Simulation summary

PdScTe in #216 was studied in DFT (r2SCAN), where its ΔH_f equals -0.86 eV/atom.
MoO2 in #87 was studied in r2SCAN+U, where its volume equals 14.7 Å³ per atom. In experiments on MoO2 (P21/c), the volume is 10.83 Å³/atom (diffraction).
V2ReMn in #225 was studied in DFT (r2SCAN), where its shear modulus G equals 118 GPa and its E equals 285 GPa.
PaB12 (11-22) in #194 was studied in DFT (r2SCAN), where its specific surface energy equals 2.45 J m-2.
TiWB2 in Amm2 was studied in DFT (r2SCAN), where its total magnetic moment per atom equals 0.00 μB per atom.
AgNiVO4 in Pnma was studied in r2SCAN+U, where its E(lowest non-FM order) − E(FM) equals -2.6 meV per magnetic atom.
Within DFT (r2SCAN), Co2BeB2 in #127 is found to have a maximum phonon frequency ω_max at the Gamma point (no NAC) of 844 cm⁻¹, a lowest optical phonon frequency of 133 cm⁻¹ and a root mean square phonon frequency ω_rms of 450 cm⁻¹.
Within DFT (r2SCAN), NaCa2Ta2NbN6 in C2/m is found to have a crystal density of 7.44 g/cm3, a formation energy with respect to competing phases of 26 meV/atom and a total density of states (TDOS) at E_F of 0.30 per eV per atom.
Within r2SCAN+rVV10, Pt4Zn3Ga (100) in #47 is found to have a specific surface energy of 1.72 J m-2.
MgIn3N4 in P-43m was studied in r2SCAN+rVV10, where its ω_p (E ∥ a) equals 2.89 eV, its intraband plasma frequency for b-axis polarisation equals 2.89 eV, its plasma frequency ω_p along c equals 2.89 eV and its largest principal value of the plasma frequency tensor equals 2.89 eV.
Within hybrid DFT (HSE06), BaCaMgCd6P6 in P312 is found to have a theoretical band gap of 0.85 eV.
Within Boltzmann equation in PET-MAD, on a structure that the potential relaxed and DFT didn't, chalcopyrite MgSiN2 (temperature: 300) is found to have a mean LTC at 300 K (phonon Boltzmann equation, machine-learned force field) of 54.91 W/m-K, a κ_L along the highest-κ_L direction (BTE, MLIP, 300 K) of 56.60 W/m-K, a smallest principal value of the MLIP-based BTE lattice thermal conductivity tensor at 300 K of 51.54 W/m-K, a ratio of maximum to minimum directional lattice thermal conductivity at 300 K from the Boltzmann transport equation with a machine learning interatomic potential of 1.10, an orientation-averaged phonon thermal conductivity at 300 K excluding phonon-isotope scattering (BTE with MLIP force constants) of 58.48 W/m-K and an average phonon broadening relative to mode frequency at 300 K from the BTE with a machine-learning force field of 0.39 %. In experiments on MgSiN2 (Pna21), the thermal conductivity is 21.9 W/(m K) (ceramic).